DFT results

Compound	Space group	Method	Formation energy per atom [eV atom⁻¹]	experimental value
Hf1 Mo1 V1	No. 74	r2SCAN meta-GGA	-0.1	-
Mg3 O4 V1	No. 13	r2SCAN+U	-2.8	-
SrAlIO6	P312	r2SCAN meta-GGA	-2.0	-
cubic RbCaF3	-	r2SCAN+rVV10	-3.8	-
Ca1 Ge3 Ni1	No. 107	r2SCAN meta-GGA	-0.4	-
Ca2 Ge1 O4	No. 164	r2SCAN meta-GGA	-2.7	-
In3 Mn1 Rh4	No. 123	r2SCAN meta-GGA	-0.5	-
CaAl2Ge2	P-3m1	r2SCAN meta-GGA	-0.5	-
Nb1 Ru2	No. 194	r2SCAN meta-GGA	-0.2	-
Ba1 O8 P2 Si1	No. 12	r2SCAN meta-GGA	-2.8	-
Pb3CdSe4	Pm-3m	r2SCAN+rVV10	-0.6	-
B1 H1 O4 Zn2	No. 4	r2SCAN meta-GGA	-1.8	formation enthalpy = -3030 kJ/mol for Zn4B2H2O8 (powder, solution calorimetry in hydrochloric acid)